Simulation summary

| compound | space group | method | result | measured |
|---|---|---|---|---|
| La2Fe3MoC4 | C222 | DFT-PBEsol | density of states within about 0.4 eV of the Fermi level 0.787 states/eV per atom; shear modulus (Hill average) 49.32 GPa; Young's modulus (Hill average) 131.6 GPa; highest zone-centre vibration of the computed cell 638.0 cm⁻¹; energy of mixing from LaFe2C2 and LaMo2C2 in the I4/mmm structure 67.27 meV/atom; Poisson's ratio (Hill average) 0.334 | - |
| tetragonal Ca-Cd-Ag compound Ca₈Cd₃Ag | P422, no. 89 | DFT-r2SCAN | density of states within about 0.4 eV of the Fermi level 0.781 states/eV per atom | - |
| monoclinic Ta-Nb-Pt compound TaNb₃Pt | Cm, no. 8 | DFT-PBEsol | density of states within about 0.4 eV of the Fermi level 0.855 states/eV per atom; shear modulus (Hill average) 76.62 GPa; Young's modulus (Hill average) 205.2 GPa; highest zone-centre vibration of the computed cell 234.0 cm⁻¹; energy of mixing from Nb4Pt and Ta4Pt in the C2/m structure -4.689 meV/atom; Poisson's ratio (Hill average) 0.339 | - |
| tetragonal Sc₂ZrGaC (scandium zirconium gallium carbide) | P4/mmm, no. 123 | r2SCAN-L | density of states within about 0.4 eV of the Fermi level 0.403 states/eV per atom | - |
| Pt5Sn | C2/m | DFT-PBEsol | density of states within about 0.4 eV of the Fermi level 0.783 states/eV per atom; highest zone-centre vibration of the computed cell 189.3 cm⁻¹ | - |
| monoclinic In₃S₂ (indium sulfide) | C2/m, no. 12 | r2SCAN+SOC | density of states within about 0.4 eV of the Fermi level 0.171 states/eV per atom | - |
| tetragonal Hf₄Ta₃WSi₄ (hafnium tantalum tungsten silicide) | I-42m, no. 121 | DFT-PBEsol | density of states within about 0.4 eV of the Fermi level 0.345 states/eV per atom; highest zone-centre vibration of the computed cell 373.2 cm⁻¹ | - |
| rhombohedral Zr-Cr-Zn compound Zr₂CrZn₃ | R-3m, no. 166 | OFR2 | density of states within about 0.4 eV of the Fermi level 0.914 states/eV per atom; largest spin moment on one atom 2.833 μB | - |
| monoclinic Pt₃Se₄Te₂ | C2/m, no. 12 | r2SCAN+D3(BJ) | density of states within about 0.4 eV of the Fermi level 0.291 states/eV per atom | - |
| monoclinic Sc₆InGa₂S₃ (scandium indium gallium sulfide) | C2/m, no. 12 | DFT-PBEsol | density of states within about 0.4 eV of the Fermi level 0.467 states/eV per atom; shear modulus (Hill average) 46.53 GPa; Young's modulus (Hill average) 118.4 GPa; highest zone-centre vibration of the computed cell 376.5 cm⁻¹; energy of mixing from Sc2InS and Sc2GaS in the R-3m structure 17.17 meV/atom; Poisson's ratio (Hill average) 0.272 | - |
| orthorhombic Fe-Ni-Pd compound FeNiPd₇ | Fmm2, no. 42 | rVV10 | density of states within about 0.4 eV of the Fermi level 1.046 states/eV per atom; spin polarisation near the Fermi level -35.36 %; largest spin moment on one atom 3.199 μB | - |
| tetragonal FeAsO₄ | I4₁md, no. 109 | vdW-DF-C09 | density of states within about 0.4 eV of the Fermi level 0.265 states/eV per atom; spin polarisation near the Fermi level -61.95 %; largest spin moment on one atom 0.857 μB | FeAsO4 (P21/c): ordered moment 4.01 μB (for Fe, 4.2 K, time-of-flight neutron powder diffraction) |